DFT results

ZrMo₂ReS₈ (P3m1), -2.4% biaxial strain in the (0001) plane by PBE+D3(BJ) -> lattice constant a 3.184 Å, c-axis lattice parameter 23.89 Å, volumetric mass density 5.747 g/cc, mean distance to the closest neighbouring atom 2.423 Å, min. Mo–1NN distance 2.406 Å, first-shell Mo bond distance (max.) 2.409 Å
α-Sb₂O₃ by r²SCAN+D3(BJ) -> lattice constant a 11.06 Å, volumetric mass density 5.728 g/cc, mean distance to the closest neighbouring atom 1.987 Å, min. Sb–1NN distance 1.987 Å, first-shell Sb bond distance (max.) 1.987 Å; vs measured: a = 11.152 Å (senarmontite, cubic, 299 K), density 5.58 g/cm³ (senarmontite)
CuGaAsBr (I2₁2₁2₁), -1.5% uniaxial strain along [100] by DFT-PBE -> lattice constant a 5.759 Å, cell length b 6.007 Å, c-axis lattice parameter 11.47 Å, volumetric mass density 4.822 g/cc, mean distance to the closest neighbouring atom 2.444 Å, min. Cu–1NN distance 2.352 Å
CuAlCl4 (P-42c), -0.5% uniaxial strain along [001] by DFT-PBEsol -> lattice constant a 5.415 Å, c-axis lattice parameter 9.827 Å, volumetric mass density 2.678 g/cc, mean distance to the closest neighbouring atom 2.181 Å, min. Cl–1NN distance 2.158 Å, first-shell Cl bond distance (max.) 2.296 Å; vs measured: unstrained CuAlCl4 (P-42c): a = 5.43, c = 10.096 Å (single crystal, single-crystal X-ray diffraction)
HfZrTi₂O₈ (C222), +1.2% uniaxial strain along [001] by DFT-PBEsol -> lattice constant a 5.462 Å, cell length b 10.04 Å, c-axis lattice parameter 5.561 Å, volumetric mass density 5.371 g/cc, mean distance to the closest neighbouring atom 1.979 Å, min. Zr–1NN distance 2.029 Å
RbNbF₃ (Pm3̄m) by DFT-PBE -> lattice constant a 4.367 Å, volumetric mass density 4.693 g/cc, mean distance to the closest neighbouring atom 2.364 Å, min. F–1NN distance 2.183 Å, first-shell F bond distance (max.) 2.183 Å
VGe₃ (Pm3̄n), +2.4% uniaxial strain along [111] by DFT-PBEsol -> lattice constant a 5.010 Å, volumetric mass density 7.107 g/cc, mean distance to the closest neighbouring atom 2.570 Å, min. Ge–1NN distance 2.505 Å, first-shell Ge bond distance (max.) 3.124 Å, mean ε_trans -1.309 %
Si4C3Ge (Cm), +1% uniaxial strain along [001] by DFT-PBEsol -> lattice constant a 10.97 Å, cell length b 3.158 Å, c-axis lattice parameter 5.855 Å, volumetric mass density 3.668 g/cc, mean distance to the closest neighbouring atom 1.949 Å, min. Si–1NN distance 1.868 Å
Ga₄TeSe₃ (P3̄m1) by r²SCAN+D3(BJ) -> lattice constant a 3.836 Å, c-axis lattice parameter 32.60 Å, volumetric mass density 5.144 g/cc, mean distance to the closest neighbouring atom 2.470 Å, min. Ga–1NN distance 2.421 Å, first-shell Ga bond distance (max.) 2.601 Å
GeSi₂N₄ (P2₁/m), +0.8% uniaxial strain along [001] by DFT-PBE -> lattice constant a 7.784 Å, cell length b 2.980 Å, c-axis lattice parameter 7.882 Å, volumetric mass density 3.875 g/cc, mean distance to the closest neighbouring atom 1.759 Å, min. Si–1NN distance 1.741 Å
Ta₂O₅ (Pmm2), +1% biaxial strain in the (001) plane by DFT-PBE -> lattice constant a 3.905 Å, cell length b 7.490 Å, c-axis lattice parameter 6.195 Å, volumetric mass density 8.100 g/cc, mean distance to the closest neighbouring atom 1.956 Å, min. O–1NN distance 1.929 Å; vs measured: unstrained Ta2O5 (phase not stated): density 8.2 g/cm³ (given as specific gravity)
Sn₂Ge₂Se₅S₃, sheet by DFT-PBEsol -> lattice constant a 7.264 Å, cell length b 12.58 Å, mean distance to the closest neighbouring atom 2.509 Å, geometric thickness (center to center of the outermost atoms) 3.118 Å, min. S–1NN distance 2.425 Å, first-shell S bond distance (max.) 2.577 Å
AuMn₂TiO₄ (Pmmm) by DFT (LDA) -> lattice constant a 2.971 Å, cell length b 4.020 Å, c-axis lattice parameter 7.470 Å, volumetric mass density 7.794 g/cc, mean distance to the closest neighbouring atom 2.022 Å
Mo₂S₃Te (P3m1), -4.5% biaxial strain in the (0001) plane by r²SCAN+D3(BJ) -> lattice constant a 3.108 Å, c-axis lattice parameter 12.99 Å, volumetric mass density 6.349 g/cc, mean distance to the closest neighbouring atom 2.432 Å, min. Mo–1NN distance 2.369 Å, first-shell Mo bond distance (max.) 2.689 Å
SnZnO2 (P4mm) by r²SCAN+D3(BJ) -> lattice constant a 3.831 Å, c-axis lattice parameter 4.576 Å, volumetric mass density 5.342 g/cc, mean distance to the closest neighbouring atom 2.049 Å
SC16 GaAs, at 3 GPa by DFT-r2SCAN -> lattice constant a 6.869 Å, volumetric mass density 5.929 g/cc, mean distance to the closest neighbouring atom 2.402 Å, min. As–1NN distance 2.402 Å, first-shell As bond distance (max.) 2.475 Å, change in cell volume -3.980 %; vs measured: GaAs (zincblende, F-43m) at ambient pressure: density 5.317 g/cm³
Li2AgBi (Fm-3m) by DFT (LDA) -> lattice constant a 6.501 Å, volumetric mass density 7.996 g/cc, mean distance to the closest neighbouring atom 2.815 Å
Sn3SSe5 (R3) by PBE+D3(BJ) -> lattice constant a 6.602 Å, c-axis lattice parameter 17.94 Å, volumetric mass density 5.760 g/cc, mean distance to the closest neighbouring atom 2.671 Å, min. Sn–1NN distance 2.610 Å, first-shell Sn bond distance (max.) 2.735 Å
Mg2Cd6S3Se5 (Cm), -2% biaxial strain in the (001) plane by DFT-r2SCAN -> lattice constant a 27.95 Å, cell length b 4.161 Å, c-axis lattice parameter 7.495 Å, volumetric mass density 4.771 g/cc, mean distance to the closest neighbouring atom 2.541 Å, min. S–1NN distance 2.424 Å
Fe₂PtPd (Pmmm) by DFT-PBEsol -> lattice constant a 2.675 Å, cell length b 3.714 Å, c-axis lattice parameter 5.353 Å, volumetric mass density 12.90 g/cc, mean distance to the closest neighbouring atom 2.649 Å
YMo₄N₅ (P4/mmm), +1.5% uniaxial strain along [001] by DFT-PBEsol -> lattice constant a 7.282 Å, c-axis lattice parameter 3.322 Å, volumetric mass density 5.115 g/cc, mean distance to the closest neighbouring atom 1.936 Å, min. Mo–1NN distance 1.888 Å, first-shell Mo bond distance (max.) 1.940 Å
Ba2TiSnO6 (Pmm2), +2.4% biaxial strain in the (100) plane by DFT-PBE -> lattice constant a 4.050 Å, cell length b 8.361 Å, c-axis lattice parameter 4.296 Å, volumetric mass density 6.133 g/cc, mean distance to the closest neighbouring atom 2.164 Å, min. Ba–1NN distance 2.881 Å
ZnGeN₂ (R3̄m) by DFT-PBE -> lattice constant a 2.991 Å, c-axis lattice parameter 15.28 Å, volumetric mass density 6.987 g/cc, mean distance to the closest neighbouring atom 2.102 Å
Si₂GeO₆ (C2) by DFT-PBEsol -> lattice constant a 8.665 Å, cell length b 4.932 Å, c-axis lattice parameter 5.511 Å, volumetric mass density 3.170 g/cc, mean distance to the closest neighbouring atom 1.639 Å, β (conventional cell) 90.66 degrees